Crystal; Symmetry; System; observed; Functional; Remark; Result
ordered Sn1.5Ge1.5N4; R-3m; -; -; PBEsol0; -; "calculated largest eigenvalue gap in the neighborhood of the Fermi level 2.459 eV; calculated ε(lowest unoccupied) − ε(highest occupied) 2.459 eV"
tantalum molybdenum sulfide (TaMo3S8); P-6m2; chlorine dopant on a sulfur site (Cl(S)) (site 1 of 4), 1 out of 24; -; PET-MAD-S 1.6 (machine-learned potential); doubtful: it includes the strain energy of another functional's geometry; energy of substitution -0.64 eV
indium monotelluride; R3m; ultrathin sheet, N = 3 layers; -; PBE+D3(BJ); -; energy of cleavage 0.32 J m-2
(10-10)-oriented hexagonal manganese antimonide surface; -; slab thickness = 14.2 Å; -; GGA-PBEsol; doubtful: it includes the strain energy of another functional's geometry; specific surface energy 1.05 J m-2
WSTe; R3m; ultrathin sheet, N = 2 layers; -; optB86b-vdW; doubtful; E_vac − E_VBM 5.86 eV
MgGeN2; R3m; C substituting for N (next to 1 Ge), 1 in 32; -; GGA-PBE; doubtful: the moment doesn't fit the electron count, so bands are partly filled on this k-mesh; "total spin moment ms of the cell 1.25 μB; maximum local spin moment 0.430 μB"
tantalum niobium nitride (TaNbN); P3m1; antimony dopant on a niobium site (Sb(Nb)), 1 out of 9; -; r²SCAN+SOC; -; density of states within about 0.4 eV of the Fermi energy 0.445 states/eV per atom
(1 0 0)-oriented silicon carbide surface; Ama2; slab thickness = 7.2 Å; SiC (4H, P63mc): work function 4.5 eV; optB86b-vdW; -; WF 4.75 eV
(0001)-oriented hexagonal gadolinium chloride surface; -; slab thickness = 6.1 Å; -; r²SCAN; -; net magnetic moment μ 1.75 Bohr magnetons per atom
BSi14Sn15; Cm; -; -; r²SCAN; -; "lattice parameter a 7.314 angstrom; cell length b 12.68 angstrom; unit cell dimension c 17.30 angstrom"
ZnS; P3m1; As substituting for S, 1 in 18; -; GGA-PBE; doubtful: the moment doesn't fit the electron count, so bands are partly filled on this k-mesh; "total spin moment ms of the cell 0.782 μB; maximum local spin moment 0.174 μB"
SnGeSSe; Pm; neutral selenium on the sulfur site (Se(S)) (next to 3 Sn), 32-atom cell, μi = μi(pure element); -; revTPSS; doubtful: it includes the strain energy of another functional's geometry; defect formation enthalpy ΔHf 0.03 eV
YN; -; (001) film, about 15 Å thick, with La for the outermost Y; -; SCAN; -; calculated band gap 0.53 eV
intermetallic ReRu; P-3m1; -; -; GGA-PBE; -; "density of states within about 0.2 eV of the Fermi energy 0.790 states/eV per atom; average band velocity magnitude at EF 5.472 10⁵ m/s"
Sr2MgB2O6; C2/m; -; volume 11.35 Å³/atom (113 K, diffraction); MACE-MPA-0+D3(BJ) (machine-learned potential); -; cell volume per atom 11.5 Å³/atom
ilmenite-type manganese metastannate; -; niobium dopant on a tin site (Nb(Sn)), 1 out of 8; -; r²SCAN+rVV10; -; maximum local spin moment 4.155 μB
SnBiSbSe4; -; germanium dopant on a bismuth site (Ge(Bi)) in a sheet, 1 out of 4; -; MACE-MPA-0 (machine-learned potential); -; energy of substitution 0.39 eV
(11-20)-oriented TiSiC2 surface; P63mc; slab thickness = 8.1 Å; -; DFT-LDA; doubtful: it includes the strain energy of another functional's geometry; specific surface energy 2.34 J m-2
InGa3P4; Cm; (010) surface, 9.8 Å film; -; PBE0@PBE; -; E_vac − E_VBM 6.05 eV
Li8Cd4SnPd3; Pm-3m; -; -; GGA-PBEsol; -; "volumetric mass density 6.327 g/cm³; average nearest-neighbor distance ⟨dNN⟩ 2.678 angstrom; lattice parameter a 6.279 angstrom; average distance from Pd to its 8 nearest neighbors 2.693 angstrom; average distance from Sn to its 8 nearest neighbors 2.801 angstrom"
ordered Nb3Al0.5Ga0.5; Pm-3; neutral vacancy on the aluminum sublattice (V(Al)), 32-atom supercell; -; r²SCAN+rVV10+SOC; -; density of states within about 0.4 eV of the Fermi energy 1.198 states/eV per atom
ordered In0.6Ga0.4N; Cm; aluminum dopant on an indium site (Al(In)) (site 1 of 3), 1 out of 9; -; PET-OMat-S (machine-learned potential); -; energy of substitution -2.86 eV
magnesium cadmium mercury iodide (Mg2CdHgI8); Pm; -; -; PBE+D3(BJ); -; "average distance from Hg to its 4 nearest neighbors 2.841 angstrom; average distance from Cd to its 4 nearest neighbors 2.811 angstrom"
Pd4Se; P-421c; (001) surface, 5.6 Å film; -; GGA-PBEsol; -; density of states within about 0.2 eV of the Fermi energy 0.818 states/eV per atom